Calculated properties

hybrid DFT (HSE06) gives hexagonal LaPdAs [P6$_3$/mmc] a volume of 22.3 Å³ per atom.
r2SCAN+SOC gives rhombohedral CsRb$_2$BiF$_6$ [R3] ((0001) plane strained biaxially by +1%) a volume of 23.3 Å³ per atom.
PET-MAD-S 1.6 (machine-learned potential) gives InAl3PAs3 [Pmm2] (-3% uniaxial strain along [010]) a volume of 23.2 Å³ per atom.
hybrid DFT (HSE06) gives tetragonal FePt$_2$Ni [P4/mmm] a volume of 13.8 Å³ per atom.
DFT (r2SCAN) gives tetragonal Ir$_6$SiGe [I$\bar{4}$2m] (uniaxial strain ∥ [001]: +0.75%) a volume of 14.0 Å³ per atom.
DFT (r2SCAN) predicts that monoclinic GaSb$_2$BP$_4$ [Pm] has a volume of 22.4 Å³ per atom.
r2SCAN+rVV10 predicts that beta-gallium(III) selenide [Cc] ((001) plane strained biaxially by +0.8%) has a volume of 24.9 Å³ per atom. When unstrained Ga2Se3 (Cc) is measured, the volume is 24.56 Å³/atom (diffraction).
DFT (r2SCAN) gives fluorite-type iron disilicide ((001) plane strained biaxially by +2.4%) a volume of 12.9 Å³ per atom. Measurements on unstrained FeSi2 (P4/mmm) find a volume of 12.47 Å³/atom (diffraction).
r2SCAN+D3(BJ) gives Sr3CuAg2As3 [R32] a volume of 23.8 Å³ per atom.
DFT (r2SCAN) predicts that cubic tin dioxide [Pa$\bar{3}$] has a volume of 11.1 Å³ per atom. When SnO2 (P42/mnm) is measured, the volume is 11.92 Å³/atom (diffraction).
PET-OMAD-S+D3(BJ) (machine-learned potential) gives monoclinic SnCl$_3$ [C2/m] (at a pressure of 4 GPa) (remark: doubtful: the cells may differ in a second way, such as a distortion that only some of them made, so their differences needn't come from the stated change) a volume of 23.5 Å³ per atom.
BEEF-vdW gives rhombohedral CaPdBi$_2$O$_6$ [R3] a volume of 14.8 Å³ per atom.